DFT results

Crystal & Symmetry & System & Functional & Remark & Result & lab value \\
\hline
CSeSnZn & I2_12_12_1 & uniaxial [010] strain of +1.5%, laterally clamped & PBEsol+U & - & energy relative to the unstrained cell 1.593 meV/atom; uniaxial stress, positive in tension 1.849 GPa & - \\
GeSnO3 & Pm-3m & - & PET-OMAD-S (machine-learned potential) & - & shear modulus (Hill average) 68.65 GPa; Young's modulus (Hill average) 181.2 GPa; elastic constant C11 306.7 GPa; elastic constant C12 97.92 GPa; elastic constant C44 51.54 GPa; Poisson's ratio (Hill average) 0.320 & - \\
NbRe3S4Se4 & P3m1 & - & PBE & - & density of states within about 0.4 eV of the Fermi level 0.738 states/eV per atom & - \\
ordered Sn0.2Si0.8C & R3m & - & r2SCAN & doubtful: it includes the strain energy of another functional's geometry & formation energy -0.02 eV/atom & - \\
ordered Hf0.5Ti0.5O2 & P-4m2 & - & PBE & - & formation energy -3.15 eV/atom & HfTiO4 (orthorhombic alpha-PbO2 type, disordered, Pbcn): formation enthalpy -2034 kJ/mol (powder, 298 K, oxide-melt solution calorimetry with tabulated oxide enthalpies) \\
BaHg & Pm-3m & (001) plane strained biaxially by +2%, remaining dimensions unchanged & optB86b-vdW & - & density of states within about 0.2 eV of the Fermi level 0.722 states/eV per atom; mean Fermi velocity 6.475 10⁵ m/s; mean in-plane stress, positive in tension 1.273 GPa & - \\
HfTa2Te8Zr & P2/m & - & r2SCAN+D3(BJ) & - & formation energy -0.68 eV/atom & - \\
Cd3SeTe2 & Imm2 & (010)-plane biaxial strain: +1.5% & HSE06@PBE & - & calculated smallest direct gap 1.140 eV & - \\
GeMgO6Sn2 & R3 & - & mBJ & - & calculated smallest direct gap 2.830 eV & - \\
Fe3Ni4Pt & R-3m & (0001)-plane biaxial strain: +2.25% & MACE-MPA-0 (machine-learned potential) & - & energy relative to the unstrained cell 12.51 meV/atom; mean in-plane stress, positive in tension 6.996 GPa & - \\
Al12Hf3Sc & P4mm & - & PBEsol & doubtful: it includes the strain energy of another functional's geometry & formation energy -0.42 eV/atom & - \\
HfSn3O8 & P-42m & at 6 GPa & HSE06@PBE & - & calculated band gap 3.59 eV & - \\
Mg3ZnO4 & Pm-3m & +2% biaxial strain in the (001) plane & rigid-ion Morse (force field) & - & energy relative to the unstrained cell 7.049 meV/atom; mean in-plane stress, positive in tension 5.683 GPa & - \\
ordered HgSe0.4Te0.6 & R3m & (001)-plane biaxial strain: +3% & PBEsol & - & energy relative to the unstrained cell 13.19 meV/atom; mean in-plane stress, positive in tension 2.039 GPa & - \\
ordered KCl0.75Br0.25 & R-3m & - & RPBE+D3 & - & mean electron effective mass 0.44 m_e & - \\
K2BaGeO4 & I-4 & at 12 GPa & AM05 & - & volume 15.7 Å³/atom & - \\
GeN4O2SiTi2 & P1 & (001)-plane biaxial strain: +1% & PBEsol & - & energy relative to the unstrained cell 1.134 meV/atom; mean in-plane stress, positive in tension 1.491 GPa & - \\
In2TeSe & Cm & -3.6% biaxial strain in the (001) plane & PBE0@PBE & - & calculated smallest direct gap 2.070 eV & - \\
Al5C6Zr & C2/m & - & PW91 & - & volume 10.6 Å³/atom & - \\
Ta2TiCN2 & Pm & - & MACE-MPA-0 (machine-learned potential) & - & lowest optical phonon at the zone centre (negative if imaginary) 96.61 cm⁻¹ & - \\
lithium indium oxide & R-3m & uniaxially strained by -0.75% along [0001] & HSE06@PBE & - & calculated smallest direct gap 4.034 eV & - \\
ScPb2SbO6 & Imm2 & -2.4% biaxial strain in the (100) plane, other dimensions held & LDA & - & hole mass (harmonic mean over directions) 0.563 m_e; energy relative to the unstrained cell 15.59 meV/atom; mean in-plane stress, positive in tension -8.466 GPa & - \\
Y2Sc3N5 & Immm & - & PBEsol & - & shear modulus (Hill average) 141.8 GPa; Young's modulus (Hill average) 340.9 GPa; Poisson's ratio (Hill average) 0.202; longitudinal speed of sound in a polycrystal 8.635 km/s; transverse speed of sound in a polycrystal 5.278 km/s; elastic Debye temperature 748.0 K & - \\
C6Nb3Si2Ti & P3m1 & - & LDA & doubtful: it includes the strain energy of another functional's geometry & formation energy 0.01 eV/atom & - \\